Simulation summary

Within revTPSS, NaCl-type AlAs is found to have an atomic volume of 18.1 Å^3/atom. Experimentally, AlAs (F-43m) has a volume of 22.67 Å³/atom (diffraction).
BaSrTi2O6 (Pmm2) was studied in MACE-MPA-0 (machine-learned potential), where its atomic volume equals 12.9 Å^3/atom.
Within r²SCAN, hexagonal Na₃Sb (under biaxial strain of -1.5% in the (0001) plane) is found to have an atomic volume of 28.3 Å^3/atom. When unstrained Na3Sb (P63/mmc) is measured, the volume is 29.48 Å³/atom (diffraction).
SiO₂ (Ima2, No. 46) was studied in non-SCC DFTB (tight binding), where its atomic volume equals 16.8 Å^3/atom. Experiment gives SiO2 (P3221) a volume of 12.56 Å³/atom (diffraction).
Within GGA-PBE, GaSb (Immm) is found to have an atomic volume of 24.3 Å^3/atom.
ordered InSb₀.₅As₀.₅ (P4̄m2, No. 115) was studied in GGA-PBEsol, where its atomic volume equals 31.1 Å^3/atom.
Within GGA-PBE, strontium zirconium vanadium oxide (Sr₂ZrVO₆) (P4/mmm, No. 123) (under biaxial strain of +3% in the (001) plane) is found to have an atomic volume of 13.6 Å^3/atom.
Within MACE-MPA-0+D3(BJ) (machine-learned potential), TiAlSnLaO₆ (F4̄3m, No. 216) (uniaxial strain ∥ [111]: -1%) is found to have an atomic volume of 11.4 Å^3/atom.
chromium manganese oxide (CrMn₃O₆) (R3, No. 146) was studied in GGA-PBE, where its atomic volume equals 10.0 Å^3/atom.
YAu4In (F-43m) was studied in RPBE, where its atomic volume equals 21.2 Å^3/atom.
Within LDA, gold bismuth hydride (AuBiH₄) (Cmmm, No. 65) (at a pressure of 4.5 GPa) is found to have an atomic volume of 11.3 Å^3/atom.
Within GGA-PBE, copper lead aluminum arsenide (CuPbAlAs₂) (Pmmm, No. 47) is found to have an atomic volume of 26.6 Å^3/atom.
GaInAsSb (R3m, No. 160) (under biaxial strain of -3% in the (0001) plane) was studied in PBE+D3(BJ), where its atomic volume equals 28.0 Å^3/atom.
SbGaAlP3 (P3m1) was studied in GGA-PBEsol, where its atomic volume equals 23.2 Å^3/atom.
ordered AlP₀.₂₅As₀.₇₅ (P4̄3m, No. 215) (uniaxial strain ∥ [001]: -2%) was studied in GFN1-xTB (tight binding), where its atomic volume equals 21.4 Å^3/atom.
Within GGA-PBEsol, ordered Ta₀.₅Nb₀.₅C (P4/mmm, No. 123) is found to have an atomic volume of 11.0 Å^3/atom.